Calculated properties

[DFT (PBEsol)] V2CrRh5 [Amm2] (remark: not the ground state): Poisson's ratio (Hill average) = 0.280, longitudinal speed of sound in a polycrystal = 6.395 km/s, transverse speed of sound in a polycrystal = 3.534 km/s, elastic Debye temperature = 497.5 K
[r2SCAN meta-GGA] La3CSb [Pm-3m, no. 221]: Poisson's ratio (Hill average) = 0.247, longitudinal speed of sound in a polycrystal = 4.318 km/s, transverse speed of sound in a polycrystal = 2.504 km/s, elastic Debye temperature = 272.6 K
[r2SCAN meta-GGA] Nb2O5 [C2/m, no. 12]: Poisson's ratio (Hill average) = 0.326, longitudinal speed of sound in a polycrystal = 5.129 km/s, transverse speed of sound in a polycrystal = 2.605 km/s, elastic Debye temperature = 336.5 K [lab value: Nb2O5 (P2/m): Poisson's ratio = 0.32 (polycrystal, 295 K, sonic resonance)]
[MACE-MPA-0 (machine-learned potential)] MnNi3Te4 [P-43m, no. 215] (remark: not the ground state): Poisson's ratio (Hill average) = 0.243, longitudinal speed of sound in a polycrystal = 2.940 km/s, transverse speed of sound in a polycrystal = 1.713 km/s, elastic Debye temperature = 198.8 K
[r2SCAN meta-GGA] SrEuAg2Cu2Ge4 [C222, no. 21]: Poisson's ratio (Hill average) = 0.275, longitudinal speed of sound in a polycrystal = 4.247 km/s, transverse speed of sound in a polycrystal = 2.365 km/s, elastic Debye temperature = 290.7 K
[DFT (PBEsol)] KBaSb [F-43m, no. 216]: Poisson's ratio (Hill average) = 0.297, longitudinal speed of sound in a polycrystal = 3.033 km/s, transverse speed of sound in a polycrystal = 1.631 km/s, elastic Debye temperature = 152.6 K
[DFT (PBEsol)] FrAt [Pm-3m, no. 221]: Poisson's ratio (Hill average) = 0.249, longitudinal speed of sound in a polycrystal = 1.753 km/s, transverse speed of sound in a polycrystal = 1.014 km/s, elastic Debye temperature = 90.35 K
[DFT (PBEsol)] Hg2MgBe2Se3Te2 [Cm, no. 8]: Poisson's ratio (Hill average) = 0.325, longitudinal speed of sound in a polycrystal = 3.575 km/s, transverse speed of sound in a polycrystal = 1.819 km/s, elastic Debye temperature = 207.2 K